Simulation summary

Sn4S5Se3 [P3m1] (-1.5% biaxial strain in the (0001) plane) was studied in PET-MAD-S 1.6+D3(BJ) (machine-learned potential), where its cell volume per atom equals 23.7 Å³/atom. Within GGA-PBEsol, Zr2CN [P4/mmm] (+2.25% axial strain in the [100] direction) is found to have a cell volume per atom of 12.4 Å³/atom. Ge7Si3 [R3m] (+3% uniaxial strain along [0001]) was studied in GGA-PBE, where its cell volume per atom equals 23.3 Å³/atom. Nb3AlN4 [P-6m2] was studied in PET-OMat-S (machine-learned potential), where its cell volume per atom equals 10.6 Å³/atom. Within PET-OMat-S (machine-learned potential), Hf4ZrC2N3 [Imm2] (-3% (001) biaxial strain) is found to have a cell volume per atom of 11.6 Å³/atom. Within GFN1-xTB (tight binding), NbMoS2Se2 [P3m1] is found to have a cell volume per atom of 17.6 Å³/atom. Fe2CoPd [Cmmm] (+1% (010) biaxial strain) was studied in PET-OMat-S (machine-learned potential), where its cell volume per atom equals 12.8 Å³/atom. Li4Mn5Fe3O16 [Cm] was studied in PBE+U, where its cell volume per atom equals 10.2 Å³/atom. Within SevenNet-0+D3(BJ) (machine-learned potential), Sc2S3 [C2/m] (+1% axial strain in the [010] direction) is found to have a cell volume per atom of 20.5 Å³/atom. Within MACE-MPA-0 (machine-learned potential), SmCuGa3 [I-4m2] is found to have a cell volume per atom of 18.4 Å³/atom. Measurements on SmCuGa3 (I4mm) find a volume of 18.13 Å³/atom (293 K, diffraction). Within vdW-DF, AgI [P6_3mc] (relaxed from P63mc) is found to have a cell volume per atom of 36.9 Å³/atom. Measurements on AgI (P6mm) find a volume of 34.45 Å³/atom (diffraction). SnGeSi4N8 [Pm] (+1.5% (001) biaxial strain) was studied in GGA-PBE, where its cell volume per atom equals 12.1 Å³/atom.